Within r2SCAN, alpha-PbO2-type O2Sn is found to have a G_Hill of 91.48 GPa, a VRH Young's modulus of 238.1 GPa and a ΔE relative to the rutile structure of 16.81 meV atom⁻¹. In the lab, O2Sn (P42/mnm) shows a shear modulus of 101 GPa (single crystal, Voigt-Reuss-Hill average of ultrasonic elastic constants) and a Young's modulus of 263 GPa (298 K).

Na4GeCS6 [Cm] was studied in HSE06@PBE, where its calculated smallest direct gap equals 2.439 eV.

Within r2SCAN+rVV10, TiPBr [P-6m2] is found to have a mean atomic volume of 23.1 Å³/atom.

Within PBE+D3(BJ), ordered Cd0.5Hg0.5Te [P3m1, trigonal] (+1.5% biaxial strain in the (0001) plane, other dimensions held) is found to have a calculated energy gap of 0.00 eV.

Within rev-vdW-DF2, CuBiH4 [Cmmm] (at 2 GPa) is found to have a mean atomic volume of 10.9 Å³/atom.

Within SevenNet-0 (machine-learned potential), ordered Ca0.5Sr0.5HfO3 [P4/mmm, tetragonal] (remark: without LO-TO splitting) is found to have a top zone-centre optical mode of 836 cm^-1.

Within PBE+SOC, a 2D form of SSeW (-1.6% biaxial strain in its plane) is found to have a calculated smallest direct gap of 1.787 eV.

ordered Sn0.125Ge0.25Si0.625 [P3m1, trigonal] (+1.6% biaxial strain in the (0001) plane) was studied in GFN1-xTB (tight binding) (remark: doubtful: the gap is so narrow that the bands may be crossed or inverted), where its calculated smallest direct gap equals 0.236 eV.

Within PET-OMat-S (machine-learned potential), AlMg2NbO6 [R3, rhombohedral] (R3 order with 77% unlike pairs) is found to have a mean atomic volume of 10.5 Å³/atom.

NiAs-type MoN [P63/mmc] (+2.25% uniaxial strain along [0001], other dimensions held) was studied in LDA (remark: doubtful), where its elastic strain energy equals 12.72 meV atom⁻¹.

SiTi [Cmmm, orthorhombic] was studied in PET-OMAD-S (machine-learned potential) (remark: without LO-TO splitting), where its top zone-centre optical mode equals 369 cm^-1.

Within rev-vdW-DF2, CdO4Sn3 [C2/m, monoclinic] is found to have a m_e* of 0.66 m_0.

ordered Hf0.25Ti0.75Si [Pm, monoclinic] was studied in PET-OMAD-S (machine-learned potential), where its mean atomic volume equals 15.1 Å³/atom.

Within r2SCAN+D4, orthorhombic P2Si [Pbam, orthorhombic] (+4.5% shear strain between [010] and [001]) is found to have a calculated smallest direct gap of 1.351 eV. In the lab, unstrained P2Si (Pbam) shows an optical gap of 1.89 eV (300 K, optical absorption).

CoCuSbTi [I4_1/amd, tetragonal] was studied in PBE, where its length of lattice vector a equals 4.011 Å and its cell parameter along the c axis equals 31.48 Å.

BSb [F-43m] was studied in revPBE+D3(BJ), where its harmonic average of the effective mass of holes over crystal directions equals 0.207 m_0.

Within PBEsol, Ni2OsSi [Fm-3m, cubic] (on the lattice of MnNi2Si) is found to have a mean density of states in a window of roughly ±0.2 eV centred on E_F of 0.968 states/eV per atom, a mean magnitude of the group velocity on the Fermi surface of 2.160 10⁵ m/s, an elastic stiffness c11 of 228.5 GPa, an elastic stiffness c12 of 396.0 GPa, an elastic stiffness c44 of 46.11 GPa and a max. atomic spin moment m_s of 0.000 μ_B.

Within LDA, HfSeTe [P3m1, trigonal] (remark: doubtful: it includes the strain energy of another functional's geometry) is found to have an E_form of -1.06 eV per atom.

rhombohedral FNdO [R-3m, rhombohedral] was studied in LDA, where its max. atomic spin moment m_s equals 2.974 μ_B.

FeNi3Pt3V [P-4m2, tetragonal] was studied in PBE, where its ρ equals 13.69 g cm⁻³, its average distance from each atom to its closest neighbor equals 2.615 Å, its length of lattice vector a equals 3.744 Å, its cell parameter along the c axis equals 7.512 Å and its average distance from the V site to its 12 nearest neighbors equals 2.680 Å.

Within rSCAN, Cl8Ge3 [P2_1/c, monoclinic] (remark: doubtful) is found to have a m_e* of 1.49 m_0.

AlAs3Ga2 [P3m1, trigonal] (P3m1 order with 33% unlike pairs) was studied in HSE06@PBE, where its calculated smallest direct gap equals 1.157 eV.

Within PBEsol, ordered Zr0.4Ti0.6N [I4/mmm, tetragonal] (-0.75% biaxial strain in the (001) plane) is found to have a mean density of states in a window of roughly ±0.2 eV centred on E_F of 0.401 states/eV per atom, an elastic strain energy of 2.464 meV atom⁻¹ and a direction-averaged in-plane stress σ_ip (positive for tension) of -5.209 GPa.

Ag3NbSe4 [P-42m] was studied in PBEsol, where its ρ equals 6.150 g cm⁻³ and its average distance from each atom to its closest neighbor equals 2.526 Å.